DFT results

KGaSnSe4 in I222, on the r2SCAN+rVV10 structure
functional: an optimally tuned hybrid with spin-orbit coupling
theoretical least direct gap: 3.31 eV
lab value: KGaSnSe4 (γ, cubic, Pa-3): band gap 2.1 eV

Ba4Au3Ge20 in Pm-3n
functional: rev-vdW-DF2
volume: 23.9 Å³/atom
lab value: volume 23.32 Å³/atom (diffraction)

skutterudite As3Co
functional: PBE0
bulk modulus: 126 GPa
lab value: bulk modulus 101 GPa (skutterudite)

cubic BP
functional: HSE06
electronic permittivity: 8.35
lab value: electronic permittivity 7.8 (300 K)

claudetite (As2O3), on the r2SCAN+rVV10 structure
functional: QSGW
theoretical least direct gap: 7.23 eV
lab value: band gap 4.0 eV (monoclinic)

half-Heusler LiNZn
functional: HSE06
energy of formation: -0.30 eV/atom
lab value: formation enthalpy -137 kJ/mol (powder, high-temperature oxide melt drop solution calorimetry)

LaPO4 in P21/c
functional: rev-vdW-DF2
elastic constant C33: 183 GPa
elastic constant C44: 46.2 GPa
elastic constant C66: 45.5 GPa

rhombohedral Cl3CsGe
functional: rVV10
energy of formation: -1.58 eV/atom

hexagonal Ce2O3
functional: BEEF-vdW
remark: in its own antiferromagnetic order
net moment: 0.00 μB/atom

rocksalt EuSe
functional: vdW-DF-cx
remark: without LO-TO splitting
top optical phonon: 150 cm-1
lab value: zone-centre TO phonon 127.8 cm⁻¹ (cubic, 300 K, IR measurement)

rocksalt FK
functional: r²SCAN+D3
remark: without LO-TO splitting
top optical phonon: 203 cm-1
lab value: highest zone-centre phonon 185.8 cm⁻¹

zincblende AsGa in F-43m, No. 216
functional: r²SCAN0
Debye temperature: 365 K
lab value: Debye temperature 360 K (effective value at 300 K)

La3Ni in Pnma
functional: rev-vdW-DF2
volume: 29.2 Å³/atom

MnPS3 in C2/m, No. 12
functional: r²SCAN+rVV10
remark: in its own antiferromagnetic order
net moment: 0.00 μB/atom

BaO9Ti4 in Pmmn, No. 59
functional: revPBE+D3
energy of formation: -3.00 eV/atom

K2S in Fm-3m, No. 225
functional: rev-vdW-DF2
energy of formation: -1.15 eV/atom
lab value: formation enthalpy -376.56 kJ/mol (single crystal, 298 K)